Calculated properties

DFT (PBE) predicts that cubic Li2Ni3Si [P4_332] has a net moment of 0.00 μB per atom. DFT (PBE) gives monoclinic FeMnO6P2 [Cm] (in the unit cell of MnFeAs2O6) a largest spin moment on one atom of 3.598 μB. Experimentally, unstrained GaSe (3-layer polytype, R3m) has a = 3.75, c = 24 Å. r2SCAN+D3(BJ) predicts that γ-gallium(II) selenide [R3m] (biaxially strained by +2% in the (0001) plane) (remark: doubtful) has a lattice constant c of 23.72 Å and a strain normal to the (0001) plane of -1.533 %. DFT (PBE) predicts that rhombohedral C2CdHgO6 [R-3] (biaxially strained by +1.5% in the (0001) plane) has a mean electron mass of 0.57 electron masses. As measured, unstrained SiO2 (P41212) has a volume of 14.11 Å³/atom (10 K, diffraction). DFT (PBE) gives α-cristobalite silicon dioxide [P4_12_12] (biaxially strained by +2.4% in the (001) plane) a volume of 16.2 Å³ per atom. Experiment gives unstrained Si3N4 (P31c) an optical gap of 5.6 eV (powder, diffuse reflectance edge). HSE06@PBE predicts that α-Si3N4 [P31c] (-1% biaxial strain in the (0001) plane) has a computed smallest direct gap of 6.391 eV. DFT (PBE) gives Mn2Nb Laves phase (-1% uniaxial strain parallel to [11-20]) a density of states within about 0.4 eV of the Fermi level of 1.463 states/eV per atom, a spin polarisation near the Fermi level of 0.46 %, a largest spin moment on one atom of 0.555 μB, an energy relative to the unstrained cell of 0.827 meV/atom and a uniaxial stress, positive in tension of -1.998 GPa. PBE+D3(BJ) predicts that trigonal ReS2Se2Sn [P3m1] (biaxially strained by +0.5% in the (0001) plane) has a lattice constant a of 3.507 Å, a lattice constant c of 11.86 Å, a density of 6.925 g/cm³, a mean distance to the nearest neighbour of 2.550 Å, a shortest distance from Se to its first shell of neighbours of 2.553 Å and a longest distance from Se to its first shell of neighbours of 2.704 Å. r2SCAN meta-GGA predicts that tetragonal AuPS4 [I-4] has a lowest optical phonon at the zone centre (negative if imaginary) of 94.77 cm⁻¹. LAK gives rhombohedral ordered SnS0.5Se0.5 [R-3m] (biaxially strained by -1.5% in the (11-20) plane) a volume of 27.2 Å³ per atom. DFT (PBE) gives rhombohedral MgPbSSe [R3m] (biaxially strained by -2.4% in the (11-20) plane) (remark: without LO-TO splitting) a top optical phonon of 246 cm⁻¹. DFT (PBE) gives chalcopyrite cadmium silicon arsenide a hole mass (harmonic mean over directions) of 0.077 m_e. r2SCAN meta-GGA gives cubic copper(II) telluride [F-43m] a density of states within about 0.2 eV of the Fermi level of 0.735 states/eV per atom, a mean Fermi velocity of 6.324 10⁵ m/s, a shear modulus (Hill average) of 8.21 GPa, a Young's modulus (Hill average) of 23.59 GPa, an elastic constant C11 of 67.36 GPa and an elastic constant C12 of 59.78 GPa. DFT (PBEsol) predicts that tetragonal C3GeSi2 [I-4m2] has a lowest optical phonon at the zone centre (negative if imaginary) of 234.4 cm⁻¹. In the lab, GaSb (F-43m) shows a longitudinal speed of sound of 4.26 km/s (298 K) and a transverse speed of sound of 2.52 km/s. In the lab, GaSb (sphalerite, F-43m) shows a Knoop hardness of 4.48 GPa (varies by 0.27 GPa with indenter orientation). In the lab, GaSb (zincblende, F-43m) shows a Poisson's ratio of 0.31 and a Debye temperature of 266 K (300 K). PET-OMat-S (machine-learned potential) gives wurtzite gallium antimonide an elastic constant C44 of 23.81 GPa, a Poisson's ratio (Hill average) of 0.240, a Vickers hardness (empirical estimate) of 4.133 GPa, a longitudinal speed of sound in a polycrystal of 3.888 km/s, a transverse speed of sound in a polycrystal of 2.274 km/s and an elastic Debye temperature of 241.5 K. BLYP predicts that hexagonal NaPSn [P6_3mc] has a volume of 28.4 Å³ per atom. DFT (PBEsol) predicts that Mg2MoN2F [P-6m2] has a density of states within about 0.2 eV of the Fermi level of 0.333 states/eV per atom. r2SCAN meta-GGA gives TaWMoN3 [R3] (+0.75% biaxial strain in the (0001) plane) a lowest optical phonon at the zone centre (negative if imaginary) of 147.8 cm⁻¹. DFT (PBE) gives orthorhombic AlIn2N5Y2 [Imm2] (under an applied pressure of 9 GPa) a computed smallest direct gap of 1.754 eV. PET-OMat-S (machine-learned potential) gives VNbN2 [P63/mmc] an energy of formation of -1.04 eV per atom. In experiments on TlCl (Pm-3m), the shear modulus is 9 GPa, the Young's modulus is 25 GPa, the Poisson's ratio is 0.33 (CsCl type, 300 K, Hill average from single-crystal constants, ultrasonic pulse), the longitudinal speed of sound is 2.26 km/s (298 K) and the transverse speed of sound is 1.159 km/s (CsCl type, 298 K, Hill average from single-crystal constants, ultrasonic pulse). PET-OMAD-S (machine-learned potential) gives B2 thallous chloride a shear modulus (Hill average) of 10.93 GPa, a Young's modulus (Hill average) of 29.13 GPa, an energy relative to the rocksalt structure of 3.00 meV/atom, a Poisson's ratio (Hill average) of 0.333, a longitudinal speed of sound in a polycrystal of 2.423 km/s and a transverse speed of sound in a polycrystal of 1.211 km/s. MACE-MPA-0 (machine-learned potential) gives Nb2AsP [Imm2] (-0.8% biaxial strain in the (001) plane) a volume of 16.4 Å³ per atom. DFT (PBEsol) predicts that monoclinic HfSe4V [Pc] has a density of states within about 0.4 eV of the Fermi level of 0.441 states/eV per atom, a spin polarisation near the Fermi level of 70.03 % and a largest spin moment on one atom of 1.317 μB. Experimentally, NiAl (Pm-3m) has a volume of 11.96 Å³/atom (diffraction). DFT-LDA gives hexagonal nickel monoaluminide [P6_3/mmc] a volume of 11.8 Å³ per atom.